Formula	Space group	System	Method	Remark	Result	experiment
HfZrB4	P6/mmm	-	MACE-MPA-0 (machine-learned potential)	-	isotropic shear modulus μ (Hill approximation) 221.3 GPa; VRH-averaged elastic modulus E 510.9 GPa; stiffness matrix element C11 550.2 GPa; stiffness matrix element C12 78.40 GPa; stiffness matrix element C13 139.3 GPa; stiffness matrix element C33 410.8 GPa	HfZrB4 (alloy, P6/mmm): Young's modulus 528.2 GPa (98% dense, micro-indentation)
CdTe	Pbca	(110) surface, 9.0 Å film	HSE06	-	γ_surf 0.29 J/m2	-
SbSeCl	P2₁/m	2D sheet, 2 layers	HSE12s	-	ionization energy 6.55 eV	-
(11-20)-oriented LiLa₂TaO₆ surface	R-3	11.3 Å film	MACE-MPA-0 (machine-learned potential)	doubtful: the cells may differ in a second way, such as a distortion that only some of them made, so their differences needn't come from the stated change	γ_surf 0.66 J/m2	-